{"compound": "AlH₃ (aluminium hydride)", "space_group": "R3̄c", "system": "+1% biaxial strain in the (10-10) plane", "method": "DFT-PBE", "volume [Å³/atom]": 9, "experiment": "unstrained AlH3 (Pnnm): volume = 9.52 Å³/atom (293 K, diffraction)"}
{"compound": "BeTe (beryllium telluride)", "space_group": "F4̄3m", "method": "PET-OMat-S (machine-learned potential)", "volume [Å³/atom]": 23}
{"compound": "TiSiO₄ (titanium orthosilicate)", "space_group": "Cmmm", "method": "DFT-PBE", "volume [Å³/atom]": 9}
{"compound": "gray tin (tin)", "method": "GFN1-xTB (tight binding)", "volume [Å³/atom]": 34, "experiment": "volume = 34.19 Å³/atom (diffraction)"}
{"compound": "A15 V3Au", "space_group": "Pm-3n", "method": "MACE-MPA-0 (machine-learned potential)", "volume [Å³/atom]": 15, "experiment": "V3Au (Pm-3m): volume = 15.57 Å³/atom (diffraction)"}
{"compound": "SnTiY", "space_group": "P4/nmm", "method": "DFT-r2SCAN", "volume [Å³/atom]": 24}
{"compound": "cubic lithium sulphide", "method": "DFT-PBEsol", "remark": "doubtful", "volume [Å³/atom]": 15, "experiment": "volume = 15.62 Å³/atom (diffraction)"}
{"compound": "defect chalcopyrite zinc aluminum selenide", "method": "rev-vdW-DF2", "volume [Å³/atom]": 24, "experiment": "volume = 23.58 Å³/atom (diffraction)"}
{"compound": "CaCN₂ (calcium cyanamide)", "space_group": "R3̄m", "system": "at 20 GPa", "method": "DFT-r2SCAN", "volume [Å³/atom]": 12, "experiment": "CaCN2 (R-3m) at ambient pressure: volume = 14.54 Å³/atom (diffraction)"}
{"compound": "NaI (sodium iodide)", "space_group": "Fm3̄m", "method": "PET-OMAD-S (machine-learned potential)", "volume [Å³/atom]": 33, "experiment": "volume = 33.90 Å³/atom (diffraction)"}
{"compound": "rutile germanium oxide", "system": "+4.5% biaxial strain in the (100) plane", "method": "DFT-PBEsol", "volume [Å³/atom]": 10, "experiment": "unstrained GeO2 (P42/mnm): volume = 9.26 Å³/atom (diffraction)"}
{"compound": "Mg₂CaC₃N₆", "space_group": "C2/m", "method": "DFT (LDA)", "volume [Å³/atom]": 11}
{"compound": "RbCaAs", "space_group": "P4/nmm", "method": "DFT-PBEsol", "volume [Å³/atom]": 34}
{"compound": "LiBC", "space_group": "P63/mmc", "system": "-0.5% uniaxial strain along [1-100]", "method": "CHGNet 0.3.0 (machine-learned potential)", "volume [Å³/atom]": 8}
{"compound": "MgBNi₃", "space_group": "Pm3̄m", "method": "PET-OMAD-S (machine-learned potential)", "volume [Å³/atom]": 11}
{"compound": "ordered Cd₀.₅Hg₀.₅Se₀.₅Te₀.₅", "space_group": "P3m1", "method": "PET-OMAD-S (machine-learned potential)", "volume [Å³/atom]": 31}